Simulation summary

[PW91] NaZnSb (space group P4/nmm), -1% biaxial strain in the (001) plane: density of states within about 0.2 eV of the Fermi level = 0.092 states/eV per atom
[DFT (PBEsol)] ScAl2N3 (space group No. 119) (remark: doubtful): hole mass (harmonic mean over directions) = 1.758 m_e
[DFT (PBEsol)] C15 Pt2La (space group Fd-3m): calculated band gap = 0.00 eV; vs observed: band gap = 0 eV (a metal, no gap)
[DFT (PBEsol)] NbGa3 (space group I4/mmm): volume = 15.4 Å³ per atom; vs observed: volume = 15.69 Å³/atom (diffraction)
[DFT (PBEsol)] tetragonal strontium disilicide: volume = 22.1 Å³ per atom; vs observed: volume = 22.63 Å³/atom (diffraction)
[DFT (PBEsol)] ScInGaN3 (space group No. 156): lowest optical phonon at the zone centre (negative if imaginary) = 110.2 cm⁻¹, mean electronic relative permittivity = 9.469, mean lattice thermal conductivity at 300 K = 5.569 W/(m K), lattice thermal conductivity across the c axis at 300 K = 5.820 W/(m K), lattice thermal conductivity along the c axis at 300 K = 5.068 W/(m K), mean lattice thermal conductivity at 300 K with a single isotope of each element = 5.578 W/(m K)
[PET-OMAD-S (machine-learned potential)] delafossite CuAlO2 (space group R-3m), +1% biaxial strain in the (0001) plane: volume = 10.1 Å³ per atom; vs observed: unstrained CuAlO2 (R-3m): volume = 10.04 Å³/atom (diffraction)
[DFT (LDA)] CrB-type NbB (space group Cmcm): density of states within about 0.2 eV of the Fermi level = 0.232 states/eV per atom, mean Fermi velocity = 6.017 10⁵ m/s